Computed values

With SevenNet-l3i5 (machine-learned potential), we obtain for CuGaS2 [R-3m] a second-order elastic constant C$_{11}$ of 130.2 GPa, a second-order elastic constant C$_{12}$ of 77.38 GPa, a second-order elastic constant C$_{13}$ of 64.36 GPa, a second-order elastic constant C$_{33}$ of 142.2 GPa and a second-order elastic constant C$_{44}$ of -26.13 GPa. Calculations on InCdScO$_4$ [R3m] (-2% biaxial strain in the (11-20) plane) with DFT (PBEsol) yield an E(ε) − E(0) of 5.743 meV atom⁻¹ and an average in-plane stress (tensile positive) of -3.172 GPa. With DFT (PBEsol), we obtain for ordered Ga$_{0.2}$Al$_{0.8}$Sb [Imm2] (+1.5% biaxial strain in the (100) plane) a lowest Γ-point phonon frequency excluding acoustic modes (imaginary reported as negative) of 48.51 1/cm. With rev-vdW-DF2, we obtain for Ge2SbAsTe5 [P3m1] a V/N of 28.8 Å³ per atom. With MACE-MPA-0 (machine-learned potential), we obtain for β-Si$_3$N$_4$ an E$_{form}$ of -1.17 eV/atom. When Si3N4 (P63/m) is measured, the formation enthalpy is -828 kJ/mol (powder, 298.15 K, fluorine combustion calorimetry). With DFT (PBE), we obtain for SrAu5 [P6/mmm] (+1.5% uniaxial strain along [0001]) a lowest Γ-point phonon frequency excluding acoustic modes (imaginary reported as negative) of 36.26 1/cm. With DFT (PBEsol), we obtain for Pb2ZrTiO6 [Imm2] (+2.25% shear strain between [001] and [010]) a CBM effective mass of 0.93 m_0. With MACE-MPA-0+D3(BJ) (machine-learned potential), we obtain for ordered GaTe$_{0.25}$Se$_{0.5}$S$_{0.25}$ [P3m1] a lowest Γ-point phonon frequency excluding acoustic modes (imaginary reported as negative) of 20.20 1/cm. With PBE+D3(BJ), we obtain for VTiCl$_6$ [P-31m] (-0.8% uniaxial strain along [0001]) a net magnetization of 0.25 Bohr magnetons per atom. Calculations on ordered Ge$_{2.5}$Si$_{0.5}$N$_4$ [Pm] (+1.5% uniaxial strain along [010]) with PET-OMAD-S (machine-learned potential) yield an E(ε) − E(0) of 3.057 meV atom⁻¹ and a stress along the uniaxial loading direction (positive for tension) of 5.451 GPa. With DFT (PBE), we obtain for cubic perovskite AlLaO$_3$ (-1.5% uniaxial strain along [110]) an E(ε) − E(0) of 2.732 meV atom⁻¹ and a stress along the uniaxial loading direction (positive for tension) of -5.125 GPa. With MACE-MPA-0 (machine-learned potential), we obtain for WPBr [P-6m2] (remark: doubtful: it includes the strain energy of another functional's geometry) an E$_{form}$ of 0.11 eV/atom. Calculations on spinel Cr$_2$ZnSe$_4$ with DFT (PBEsol) yield a maximum spin magnetic moment on a single atom of 3.027 μ_B. Experimentally, Cr2ZnSe4 (Fd-3m) has an ordered moment of 3 μB (for Cr, 4.2 K). With RPBE, we obtain for a sheet of Hf4Se3S5 (+2.4% biaxial strain in its plane) a conduction band minimum below the vacuum level of 4.92 eV. Calculations on MoTaS$_4$ [P-6m2] (+2% biaxial strain in the (0001) plane) with LDA (VWN) yield a N(E) within ~0.2 eV of E$_F$ of 0.406 states/eV per atom. Calculations on ordered Ga$_{0.75}$Al$_{0.25}$P$_{0.75}$As$_{0.25}$ [Cm] with GW (G₀W₀@PBE) (remark: doubtful: the k-points may have missed a band edge, or a crossing of bands) yield a calculated band gap E$_g$ of 2.10 eV. With rev-vdW-DF2, we obtain for PbGeO$_2$ [Cm] (at 2 GPa) a CBM effective mass of 0.43 m_0. Calculations on ordered Mg$_{0.5}$Zn$_{0.5}$O [C2/m] (-3.6% uniaxial strain along [100]) with PBE+D3 (remark: doubtful) yield a hole conductivity effective mass (directional harmonic mean) of 0.927 m_0. With DFT (r2SCAN), we obtain for In3As2Sb [Cm] (Cm order with 50% unlike pairs) an E$_{form}$ of -0.32 eV/atom. With MACE-MPA-0 (machine-learned potential), we obtain for SnAl$_2$CdO$_6$ [P-6m2] a V/N of 12.8 Å³ per atom. With DFT (r2SCAN), we obtain for ScGaO3 [P63/mmc] an E$_{form}$ of -2.99 eV/atom. Calculations on RuHfSr$_2$O$_6$ [P4/mmm] with DFT (PBEsol) yield a N(E) within ~0.2 eV of E$_F$ of 0.270 states/eV per atom, an electron spin polarization in an energy window around E$_F$ of -49.07 % and a maximum spin magnetic moment on a single atom of 1.374 μ_B. Calculations on SbI$_3$ [P6$_3$] with GLLB-SC yield a CBM effective mass of 0.50 m_0. With DFT (PBEsol), we obtain for TiAl$_2$O$_5$ [Cmc2$_1$] (+1% uniaxial strain along [010]) (remark: doubtful) a CBM effective mass of 2.95 m_0.